Formula, Symmetry, Theory, Remark, Result, observed
erbium manganite, Pnma, Boltzmann equation in r2SCAN+U, without scattering by spins, ratio of the best direction's lattice thermal conductivity to the worst's at 300 K by the Boltzmann equation in r2SCAN+U 1.22; lattice thermal conductivity in its worst direction at 300 K by the Boltzmann equation in r2SCAN+U 4.54 W/(m K); mean lattice thermal conductivity in r2SCAN+U at 300 K 5.06 W/(m K), -
NiTeO4, P21/c, Boltzmann equation in r2SCAN+U, without scattering by spins, ratio of the best direction's lattice thermal conductivity to the worst's at 300 K by the Boltzmann equation in r2SCAN+U 1.63; lattice thermal conductivity in its worst direction at 300 K by the Boltzmann equation in r2SCAN+U 15.88 W/(m K); mean lattice thermal conductivity at 300 K by the Boltzmann equation in r2SCAN+U 19.57 W/(m K); mean lattice thermal conductivity in r2SCAN+U at 300 K in grains of 50 nm 9.3 W/(m K), -
vanadium tungsten oxide (V2WO6), P4_2/mnm, Boltzmann equation in r2SCAN+U, without scattering by spins, ratio of the best direction's lattice thermal conductivity to the worst's at 300 K by the Boltzmann equation in r2SCAN+U 1.41; lattice thermal conductivity in its worst direction at 300 K by the Boltzmann equation in r2SCAN+U 8.16 W/(m K); mean lattice thermal conductivity in r2SCAN+U at 300 K 10.4 W/(m K), -
copper molybdenum oxide (Cu2MoO5), C2/m, Boltzmann equation in r2SCAN+U, without scattering by spins, ratio of the best direction's lattice thermal conductivity to the worst's at 300 K by the Boltzmann equation in r2SCAN+U 2.86; lattice thermal conductivity in its worst direction at 300 K by the Boltzmann equation in r2SCAN+U 1.17 W/(m K); mean lattice thermal conductivity at 300 K by the Boltzmann equation in r2SCAN+U 1.99 W/(m K), -
juangodoyite Na2Cu(CO3)2, -, Boltzmann equation in r2SCAN+U, without scattering by spins, ratio of the best direction's lattice thermal conductivity to the worst's at 300 K by the Boltzmann equation in r2SCAN+U 1.51; lattice thermal conductivity in its worst direction at 300 K by the Boltzmann equation in r2SCAN+U 1.20 W/(m K); mean lattice thermal conductivity at 300 K by the Boltzmann equation in r2SCAN+U 1.54 W/(m K); mean lattice thermal conductivity in r2SCAN+U at 300 K in grains of 50 nm 1.2 W/(m K), -
VSiO3, C2/c, Boltzmann equation in r2SCAN+U, without scattering by spins, ratio of the best direction's lattice thermal conductivity to the worst's at 300 K by the Boltzmann equation in r2SCAN+U 1.55; lattice thermal conductivity in r2SCAN+U at 300 K in the worst direction 16.8 W/(m K); mean lattice thermal conductivity at 300 K by the Boltzmann equation in r2SCAN+U 20.00 W/(m K), -
LiNiVO4, Imma, Boltzmann equation in r2SCAN+U, without scattering by spins, ratio of the best direction's lattice thermal conductivity to the worst's at 300 K by the Boltzmann equation in r2SCAN+U 1.46; lattice thermal conductivity in its worst direction at 300 K by the Boltzmann equation in r2SCAN+U 7.22 W/(m K); mean lattice thermal conductivity at 300 K by the Boltzmann equation in r2SCAN+U 8.88 W/(m K); mean lattice thermal conductivity in r2SCAN+U at 300 K in grains of 20 nm 3.74 W/(m K), -
scandium molybdenum oxide (ScMoO2), C2/c, Boltzmann equation in r2SCAN+U, without scattering by spins, ratio of the best direction's lattice thermal conductivity to the worst's at 300 K by the Boltzmann equation in r2SCAN+U 1.38; lattice thermal conductivity in its worst direction at 300 K by the Boltzmann equation in r2SCAN+U 20.27 W/(m K); mean lattice thermal conductivity in r2SCAN+U at 300 K 23.16 W/(m K), -
pyrophanite (manganese metatitanate), -, Boltzmann equation in r2SCAN+U, without scattering by spins, ratio of the best direction's lattice thermal conductivity to the worst's at 300 K by the Boltzmann equation in r2SCAN+U 1.17; lattice thermal conductivity in its worst direction at 300 K by the Boltzmann equation in r2SCAN+U 7.48 W/(m K); mean lattice thermal conductivity in r2SCAN+U at 300 K 8.34 W/(m K), -
tin vanadium oxide (SnVO4), Cmmm, Boltzmann equation in r2SCAN+U, without scattering by spins, ratio of the best direction's lattice thermal conductivity to the worst's at 300 K by the Boltzmann equation in r2SCAN+U 1.73; lattice thermal conductivity in its worst direction at 300 K by the Boltzmann equation in r2SCAN+U 16.27 W/(m K); mean lattice thermal conductivity in r2SCAN+U at 300 K 22.31 W/(m K), -
BaCr2O6, Cmcm, Boltzmann equation in r2SCAN+U, without scattering by spins, ratio of the best direction's lattice thermal conductivity to the worst's at 300 K by the Boltzmann equation in r2SCAN+U 4.62; lattice thermal conductivity in its worst direction at 300 K by the Boltzmann equation in r2SCAN+U 0.82 W/(m K); mean lattice thermal conductivity in r2SCAN+U at 300 K 1.91 W/(m K), -
CoFe3(PO4)4, Pm, Boltzmann equation in r2SCAN+U, without scattering by spins, ratio of the best direction's lattice thermal conductivity to the worst's at 300 K by the Boltzmann equation in r2SCAN+U 1.02; lattice thermal conductivity in its worst direction at 300 K by the Boltzmann equation in r2SCAN+U 6.77 W/(m K); mean lattice thermal conductivity in r2SCAN+U at 300 K 6.80 W/(m K), -
thallium copper vanadium oxide (TlCu5V3O13), P-1, Boltzmann equation in r2SCAN+U, without scattering by spins, ratio of the best direction's lattice thermal conductivity to the worst's at 300 K by the Boltzmann equation in r2SCAN+U 2.02; lattice thermal conductivity in its worst direction at 300 K by the Boltzmann equation in r2SCAN+U 0.76 W/(m K); mean lattice thermal conductivity in r2SCAN+U at 300 K 1.16 W/(m K), -
NaMn3(CO3)4, R32, Boltzmann equation in r2SCAN+U, "without scattering by electrons or spins; metallic, and in good metals electrons carry most of the heat; the lattice part leaves out scattering by electrons, so may be too high", ratio of the best direction's lattice thermal conductivity to the worst's at 300 K by the Boltzmann equation in r2SCAN+U 1.27; lattice thermal conductivity in its worst direction at 300 K by the Boltzmann equation in r2SCAN+U 1.56 W/(m K); mean lattice thermal conductivity in r2SCAN+U at 300 K 1.70 W/(m K), -
zinc manganese titanium oxide (ZnMnTi2O6), R3, Boltzmann equation in r2SCAN+U, without scattering by spins, ratio of the best direction's lattice thermal conductivity to the worst's at 300 K by the Boltzmann equation in r2SCAN+U 1.23; lattice thermal conductivity in its worst direction at 300 K by the Boltzmann equation in r2SCAN+U 5.16 W/(m K); mean lattice thermal conductivity in r2SCAN+U at 300 K 5.93 W/(m K), -
manganese tungsten oxide (Mn3WO6), R-3, Boltzmann equation in r2SCAN+U, without scattering by spins, ratio of the best direction's lattice thermal conductivity to the worst's at 300 K by the Boltzmann equation in r2SCAN+U 1.15; lattice thermal conductivity in its worst direction at 300 K by the Boltzmann equation in r2SCAN+U 1.86 W/(m K); mean lattice thermal conductivity at 300 K by the Boltzmann equation in r2SCAN+U 2.05 W/(m K), -
Sr2NiUO6, P21/c, Boltzmann equation in r2SCAN+U, without scattering by spins, ratio of the best direction's lattice thermal conductivity to the worst's at 300 K by the Boltzmann equation in r2SCAN+U 1.13; lattice thermal conductivity in its worst direction at 300 K by the Boltzmann equation in r2SCAN+U 3.02 W/(m K); mean lattice thermal conductivity at 300 K by the Boltzmann equation in r2SCAN+U 3.22 W/(m K), -
lanthanum molybdenum oxide (La5Mo2O12), C2, Boltzmann equation in r2SCAN+U, without scattering by spins, ratio of the best direction's lattice thermal conductivity to the worst's at 300 K by the Boltzmann equation in r2SCAN+U 1.30; lattice thermal conductivity in its worst direction at 300 K by the Boltzmann equation in r2SCAN+U 3.76 W/(m K); mean lattice thermal conductivity in r2SCAN+U at 300 K 4.22 W/(m K), -
SrMgNi(PO4)2, P-1, Boltzmann equation in r2SCAN+U, without scattering by spins, ratio of the best direction's lattice thermal conductivity to the worst's at 300 K by the Boltzmann equation in r2SCAN+U 1.35; lattice thermal conductivity in r2SCAN+U at 300 K in the worst direction 2.45 W/(m K); mean lattice thermal conductivity at 300 K by the Boltzmann equation in r2SCAN+U 2.75 W/(m K), -
V3Si2O8, Pc, Boltzmann equation in r2SCAN+U, without scattering by spins, ratio of the best direction's lattice thermal conductivity to the worst's at 300 K by the Boltzmann equation in r2SCAN+U 1.04; lattice thermal conductivity in its worst direction at 300 K by the Boltzmann equation in r2SCAN+U 14.40 W/(m K); mean lattice thermal conductivity at 300 K by the Boltzmann equation in r2SCAN+U 14.64 W/(m K), -
MgMnP2O7, C2, Boltzmann equation in r2SCAN+U, without scattering by spins, ratio of the best direction's lattice thermal conductivity to the worst's at 300 K by the Boltzmann equation in r2SCAN+U 1.29; lattice thermal conductivity in its worst direction at 300 K by the Boltzmann equation in r2SCAN+U 1.93 W/(m K); mean lattice thermal conductivity in r2SCAN+U at 300 K 2.17 W/(m K), -
double perovskite Ba2MnMoO6, Fm-3m, Boltzmann equation in r2SCAN+U, without scattering by spins, ratio of the best direction's lattice thermal conductivity to the worst's at 300 K by the Boltzmann equation in r2SCAN+U 1.00; lattice thermal conductivity in its worst direction at 300 K by the Boltzmann equation in r2SCAN+U 3.61 W/(m K); mean lattice thermal conductivity in r2SCAN+U at 300 K 3.61 W/(m K), -
yttrium manganese iron oxide (Y2MnFeO6), P2_1/c, Boltzmann equation in r2SCAN+U, without scattering by spins, ratio of the best direction's lattice thermal conductivity to the worst's at 300 K by the Boltzmann equation in r2SCAN+U 1.49; lattice thermal conductivity in its worst direction at 300 K by the Boltzmann equation in r2SCAN+U 3.56 W/(m K); mean lattice thermal conductivity at 300 K by the Boltzmann equation in r2SCAN+U 4.35 W/(m K); mean lattice thermal conductivity in r2SCAN+U at 300 K in grains of 50 nm 2.9 W/(m K), -
Cr2O(PO4), C2/c, Boltzmann equation in r2SCAN+U, without scattering by spins, ratio of the best direction's lattice thermal conductivity to the worst's at 300 K by the Boltzmann equation in r2SCAN+U 1.86; lattice thermal conductivity in its worst direction at 300 K by the Boltzmann equation in r2SCAN+U 5.13 W/(m K); mean lattice thermal conductivity in r2SCAN+U at 300 K 6.79 W/(m K), -
cesium chromium vanadium oxide (CsCrV2O7), P2/c, Boltzmann equation in r2SCAN+U, without scattering by spins, ratio of the best direction's lattice thermal conductivity to the worst's at 300 K by the Boltzmann equation in r2SCAN+U 4.00; lattice thermal conductivity in its worst direction at 300 K by the Boltzmann equation in r2SCAN+U 1.37 W/(m K); mean lattice thermal conductivity in r2SCAN+U at 300 K 3.66 W/(m K), -
BaCu3O4, Cmmm, Boltzmann equation in r2SCAN+U, without scattering by spins, ratio of the best direction's lattice thermal conductivity to the worst's at 300 K by the Boltzmann equation in r2SCAN+U 2.50; lattice thermal conductivity in its worst direction at 300 K by the Boltzmann equation in r2SCAN+U 2.83 W/(m K); mean lattice thermal conductivity in r2SCAN+U at 300 K 5.55 W/(m K), -
copper(II) metavanadate, P-1, Boltzmann equation in r2SCAN+U, without scattering by spins, ratio of the best direction's lattice thermal conductivity to the worst's at 300 K by the Boltzmann equation in r2SCAN+U 2.87; lattice thermal conductivity in its worst direction at 300 K by the Boltzmann equation in r2SCAN+U 2.73 W/(m K); mean lattice thermal conductivity at 300 K by the Boltzmann equation in r2SCAN+U 5.25 W/(m K), -
hollandite-type manganese(IV) oxide, -, Boltzmann equation in r2SCAN+U, without scattering by spins, ratio of the best direction's lattice thermal conductivity to the worst's at 300 K by the Boltzmann equation in r2SCAN+U 3.08; lattice thermal conductivity in its worst direction at 300 K by the Boltzmann equation in r2SCAN+U 36.41 W/(m K); mean lattice thermal conductivity at 300 K by the Boltzmann equation in r2SCAN+U 61.61 W/(m K); mean lattice thermal conductivity in r2SCAN+U at 300 K in grains of 20 nm 12.06 W/(m K), "thermal conductivity = 0.65 W/(m K) (α, 300 K, n-type, hydrothermally synthesized sample)"
NiSb2O4, P4_2/mbc, Boltzmann equation in r2SCAN+U, without scattering by spins, ratio of the best direction's lattice thermal conductivity to the worst's at 300 K by the Boltzmann equation in r2SCAN+U 1.43; lattice thermal conductivity in r2SCAN+U at 300 K in the worst direction 2.87 W/(m K); mean lattice thermal conductivity at 300 K by the Boltzmann equation in r2SCAN+U 3.29 W/(m K), -
alpha-bismuth iron oxide, -, Boltzmann equation in r2SCAN+U, without scattering by spins, ratio of the best direction's lattice thermal conductivity to the worst's at 300 K by the Boltzmann equation in r2SCAN+U 1.03; lattice thermal conductivity in its worst direction at 300 K by the Boltzmann equation in r2SCAN+U 3.76 W/(m K); mean lattice thermal conductivity in r2SCAN+U at 300 K 3.84 W/(m K), "thermal conductivity = 2.17 W/(m K) (295 K, optothermal Raman thermometry)"
NiAsO3, P1, Boltzmann equation in r2SCAN+U, without scattering by spins, ratio of the best direction's lattice thermal conductivity to the worst's at 300 K by the Boltzmann equation in r2SCAN+U 2.26; lattice thermal conductivity in its worst direction at 300 K by the Boltzmann equation in r2SCAN+U 4.02 W/(m K); mean lattice thermal conductivity in r2SCAN+U at 300 K 6.60 W/(m K), -
manganese chromium fluoride (MnCrF5), C2/c, Boltzmann equation in r2SCAN+U, without scattering by spins, ratio of the best direction's lattice thermal conductivity to the worst's at 300 K by the Boltzmann equation in r2SCAN+U 2.05; lattice thermal conductivity in its worst direction at 300 K by the Boltzmann equation in r2SCAN+U 1.30 W/(m K); mean lattice thermal conductivity in r2SCAN+U at 300 K 2.04 W/(m K), -